First-principles data

At the r2SCAN+rVV10 level, an ultrathin sheet of GeH (germanium monohydride) (P3̄m1, no. 164) (2 layers) shows a cleavage energy of 0.18 J/m2.
At the DFT-r2SCAN level, bismuth on the zirconium site in N₃Ti₂Zr (P3̄m1, no. 164) (1 in 4) shows a cell parameter a of 3.122 Å, a length of lattice vector c of 7.627 Å, a mean dopant–neighbour distance over the 6 closest atoms of 2.368 Å and a change in average atomic volume of 3.339 %.
At the DFT-PBEsol level, GeIn₂O₆Sn (R3, no. 146) shows a cell parameter a of 5.435 Å, a length of lattice vector c of 15.03 Å, a crystallographic density D_x of 6.699 g cm⁻³, an average nearest-neighbour interatomic distance of 2.004 Å and a mean interatomic distance between indium and its 6 nearest neighbouring atoms of 2.213 Å.
According to PBE+D3(BJ), AgSO3F (C2/m) (remark: doubtful) has a hole conductivity effective mass (directional harmonic mean) of 4.342 m₀.
At the MACE-MPA-0 (machine-learned potential) level, phosphorus on the oxygen site (site 1 of 4) in O₄SiSn (P2₁, no. 4) (1 in 16) shows an energy of substitution of 4.94 eV.
At the DFT (LDA) level, an ultrathin sheet of GeSe₄Sn (P2/m, no. 10) (1 layer) (remark: doubtful: the gap is so narrow that the bands may be crossed or inverted) shows a theoretical band gap of 0.14 eV.
According to DFT-PBEsol, BeSTeZn (Cm, no. 8) (remark: doubtful) has an effective mass of electrons of 0.37 m₀.
According to DFT-r2SCAN, a (101̄0)-oriented Ge₃Sn surface (P3̄m1, no. 164) (10.8 Å film, hydrogen-capped) has a z_max − z_min of the non-H nuclei in the slab of 9.743 Å and a minimum interatomic distance excluding H atoms of 2.436 Å.
According to DFT-PBEsol, a (10-10) film of GaN (about 8 Å thick, with B for the outermost Ga) has an ionization energy of 6.01 eV.
According to r2SCAN+rVV10, PbSnTe₂ (P4/mmm, no. 123) has a Debye temperature derived from elastic moduli of 205.7 K. Experimentally, Pb0.50Sn0.50Te (alloy, NaCl type, Fm-3m) has a Debye temperature of 181.7 K (6.8e+19 carriers per cm³, from elastic constants).
According to revPBE+D3(BJ), a (110)-oriented NaCl-type indium monotelluride surface (8.7 Å film) has a theoretical band gap of 0.00 eV. In experiments on bulk InTe (tetragonal TlSe-type, I4/mcm), the band gap is 0.4 eV (77 K, scanning tunnelling spectroscopy).
At the DFT-PBEsol level, CdHgTe2 (P-4m2) shows a V/N of 34.4 A^3/atom.
According to MEAM (force field), Li (lithium) (Im3̄m, no. 229) has an arithmetic mean of the Voigt and Reuss shear moduli of 10.17 GPa, an E_Hill of 25.08 GPa, an elastic stiffness coefficient c11 of 23.15 GPa, an elastic stiffness coefficient c12 of 11.89 GPa, an elastic stiffness coefficient c44 of 15.11 GPa and an isotropic Poisson ratio (VRH) of 0.233. As measured, it has a shear modulus of 4.24 GPa, a Young's modulus of 10.7 GPa (298 K, Hill average of elastic constants measured by nanoindentation), a C11 of 13.5 GPa (bcc, 298 K), a C12 of 11.44 GPa (bcc, single crystal, 298 K), a C44 of 9.6 GPa (single crystal) and a Poisson's ratio of 0.359 (bcc).
At the DFT (LDA) level, a (101̄0)-oriented Ge₃Si surface (P6₃mc, no. 186) (10.2 Å film, hydrogen-capped) shows a z_max − z_min of the non-H nuclei in the slab of 9.043 Å and a minimum interatomic distance excluding H atoms of 2.370 Å.
According to PBE+D3(BJ), WS₂ (tungsten disulfide) (P6₃/mmc, no. 194) has a cell parameter a of 3.154 Å and a length of lattice vector c of 12.13 Å. When it is measured, a = 3.154, c = 12.362 Å (tungstenite).
According to WC, InBi (indium bismuthide) (P4/nmm, no. 129) has a mean Fermi speed of 6.423 10⁵ m/s.
According to DFT-PBEsol, a (100)-oriented Ga₂InSb₃ surface (Imm2, no. 44) (4.4 Å film) has a theoretical smallest valence-to-conduction band gap at the same k-point of 1.242 eV.
According to DFT-PBEsol, BaSr2ZrTi2O9 (P-3m1) (remark: doubtful: the cell and its end members may not have kept one structure) has an enthalpy of mixing ΔH_mix from the P3̄m1 end members Ba₃ZrTi₂O₉ and Sr₃ZrTi₂O₉ of 3.998 meV/atom.
At the DFT-PBEsol level, CsRbS₃ (Cmc2₁, no. 36) shows a hole conductivity effective mass (directional harmonic mean) of 2.939 m₀, an arithmetic mean of the Voigt and Reuss shear moduli of 7.97 GPa, an E_Hill of 20.38 GPa, an isotropic Poisson ratio (VRH) of 0.278, a longitudinal sound velocity v_l (polycrystalline) of 2.772 km s⁻¹ and a v_t (polycrystal) of 1.537 km s⁻¹.
According to DFT-PBEsol, an ultrathin sheet of BiMnSbTe₄ has an ionization energy of 4.48 eV.
According to MS2, a neutral magnesium vacancy defect in Hf₂MgO₆Zn (R3, no. 146) (40-atom cell) has a theoretical largest gap near E_F of 3.869 eV and a theoretical E_LUMO − E_HOMO of 0.264 eV.
According to DFT-PBE, AlSb (F-43m) has a longitudinal sound velocity v_l (polycrystalline) of 4.679 km s⁻¹, a v_t (polycrystal) of 2.703 km s⁻¹ and a Debye temperature derived from elastic moduli of 286.5 K. In experiments on it, the longitudinal speed of sound is 4.85 km/s (298 K), the transverse speed of sound is 2.84 km/s and the Debye temperature is 292 K (referred to 0 K).
At the DFT-PBEsol level, O₈Ti₃V (Cmmm, no. 65) shows a cell parameter a of 6.457 Å, a unit cell dimension b of 6.490 Å and a length of lattice vector c of 5.821 Å.
According to DFT (LDA), the (100) surface of MoWSi4 (Cmmm) (9.0 Å film) has a WF of 4.54 eV.